Benchmark for KPb (I41/acd)

Volume. In the lab it is 39.21 Å³/atom (diffraction). Calculations give 40.1 Å³/atom with DFT (r2SCAN).